{"compound": "orthorhombic Ca3GeO", "space_group": "Imma", "method": "HSEsol+SOC", "computed electronic band gap [eV]": 0.47, "expt.": "band gap = 0.8 eV (powder, diffuse reflectance)"}
{"compound": "tetragonal Pd2PtAu", "space_group": "P4/mmm", "system": "keeping the Pd2CoAu lattice", "method": "hybrid DFT (HSE06)", "computed electronic band gap [eV]": 0.00}